LaNbO4 (lanthanum niobate) (Cmmm, No. 65) by HSE06@PBE → computed smallest valence-to-conduction band gap at the same k-point 4.519 eV [expt.: LaNbO4 (monoclinic fergusonite, C2/c): band gap = 4.35 eV (powder, UV-vis diffuse reflectance)]
YRh2Si2 (I4/mmm, No. 139), at 2 GPa by r2SCAN → lattice parameter a 4.028 angstrom, unit-cell edge length c 9.905 angstrom, density ρ 7.252 g/cc, avg. NN distance r_NN 2.522 angstrom, minimum first-shell distance around Si 2.380 angstrom, longest Si bond length in the first coordination shell 2.418 angstrom [expt.: YRh2Si2 (I4/mmm) at ambient pressure: a = 4.018, c = 9.897 Å (powder, X-ray diffraction)]
Ti2AuCuSi4 (P-4m2, No. 115), at 5 GPa by optB86b-vdW → computed electronic band gap 0.00 eV
HfZrO4 (HZO) (Cmmm, No. 65) by SCAN (remark: doubtful: it includes the strain energy of another functional's geometry) → total-energy difference E − E_C2/m 10.76 meV/atom
NbMoCu6 (P-6m2, No. 187), at 2 GPa by r2SCAN → mean atomic volume 12.8 Å³/atom
AlNbO4 (aluminum niobate) (Cmmm, No. 65), under biaxial strain of +2.4% in the (010) plane by GW (G0W0@PBE) → computed electronic band gap 2.86 eV
GeSiCSn (Cm) by PBE+D3(BJ) → DOS within ~0.2 eV of E_F 0.081 states/eV per atom
Si2AsP, 2D slab, -1% in-plane biaxial strain by SevenNet-l3i5 (machine-learned potential) → total energy per atom referenced to zero strain 1.553 meV/atom, average in-plane stress σ_2D (+ tensile, − compressive) -0.799 N/m
Zr6CN5 (C2/m, No. 12), under biaxial strain of +1.5% in the (010) plane by LDA → computed electronic band gap 0.00 eV
ZrO2 (Pca21), -3% biaxial strain in the (001) plane, other dimensions held by CHGNet 0.3.0 (machine-learned potential) → total energy per atom referenced to zero strain 29.96 meV/atom, ⟨σ_∥⟩ (tension positive) -14.87 GPa
ScAl5N6 (R32, No. 155) by MACE-MPA-0+D3(BJ) (machine-learned potential) (remark: without LO-TO splitting) → maximum zone-center phonon frequency (no LO-TO splitting) 754 cm⁻¹
ZrTiO4 (zirconium titanate) (P-4m2, No. 115), at 10 GPa by PBEsol (remark: doubtful) → orientationally averaged effective hole mass (harmonic average) 1.367 m₀
HfSi2 (hafnium disilicide) (Fddd, No. 70) by PBE → wavenumber of the lowest-lying optical phonon at the Brillouin zone centre (negative if imaginary) 124.6 cm⁻¹
TaNb2AsP2 (Cm, No. 8) by r2SCAN → mean atomic volume 16.4 Å³/atom
Sr2TiNbO6 (P4/mmm, No. 123), under biaxial strain of -2% in the (001) plane by PBE → mean atomic volume 12.5 Å³/atom
WMoSiN (Pmm2, No. 25) by r2SCAN → DOS within ~0.2 eV of E_F 0.415 states/eV per atom, average Fermi velocity 3.729 10⁵ m/s
Mg2CdZnSe4 (Pm, No. 6) by revPBE → mean atomic volume 27.6 Å³/atom
CHf2O6 (C222) by PBEsol → heat of formation -2.55 eV atom⁻¹
LiCrMn3O8 (P-1, No. 2) by PBEsol → largest atomic spin magnetic moment 2.698 μB
TiSnTaS6 (P3m1), -1% biaxial strain in the (0001) plane by r2SCAN+D3(BJ) → lattice parameter a 3.447 angstrom, unit-cell edge length c 17.62 angstrom, density ρ 4.943 g/cc, avg. NN distance r_NN 2.473 angstrom, minimum first-shell distance around S 2.426 angstrom, longest S bond length in the first coordination shell 2.515 angstrom
Ti2TaMoSi4 (Pmm2, No. 25), under biaxial strain of -0.75% in the (001) plane by PET-OMAD-S (machine-learned potential) → mean atomic volume 14.6 Å³/atom
In4GaAlAs6 (Cm, No. 8) by PET-MAD-S 1.6 (machine-learned potential) → isotropic shear modulus μ (Hill approximation) 29.77 GPa, Young's modulus (Voigt–Reuss–Hill average) 76.43 GPa, Poisson's ratio (Hill) 0.284, hardness (Vickers, empirical estimate) 4.496 GPa, v_L (polycrystal) 4.329 km s⁻¹, speed of sound (shear waves, polycrystal) 2.380 km s⁻¹
W2Mo2SeTe7 (P3m1, No. 156), (0001) in-plane biaxial strain of -3%, no out-of-plane cell relaxation by rev-vdW-DF2 → ⟨σ_∥⟩ (tension positive) -5.688 GPa
BaFe2PSb (I4mm), on the lattice of BaFe2PAs by MS2 → DOS within ~0.2 eV of E_F 0.581 states/eV per atom
InPS4 (I-4, No. 82), under biaxial strain of +1% in the (001) plane by PBE → lattice parameter a 5.907 angstrom, unit-cell edge length c 9.050 angstrom, density ρ 2.882 g/cc, avg. NN distance r_NN 2.138 angstrom, minimum first-shell distance around S 2.060 angstrom, longest S bond length in the first coordination shell 2.060 angstrom [expt.: unstrained InPS4 (tetragonal, I-4): a = 5.623 Å, density = 3.16 g/cm³]
MnVC2 (P-6m2, No. 187), -2% axial strain in the [0001] direction by LDA → mean atomic volume 8.0 Å³/atom
ZrNbTa2Si4 (Pmmm, No. 47) by LAK → DOS within ~0.2 eV of E_F 0.403 states/eV per atom
Ti4FeIr2Co (R-3m, No. 166) by MACE-MPA-0 (machine-learned potential) → compression modulus 182 GPa
CoVO4 (Cmmm, No. 65) by LDA → mean atomic volume 8.8 Å³/atom
MnPTe3 (C2/m, No. 12), (001) in-plane biaxial strain of -3%, no out-of-plane cell relaxation by vdW-DF → net magnetic moment μ 0.00 μ_B/atom
SnSiO4 (I41md, No. 109), in the SnGeO4 lattice by HSE06@PBE → computed smallest valence-to-conduction band gap at the same k-point 2.933 eV
Sc2InGaN4 (P3m1) by PBE → orientationally averaged effective hole mass (harmonic average) 0.621 m₀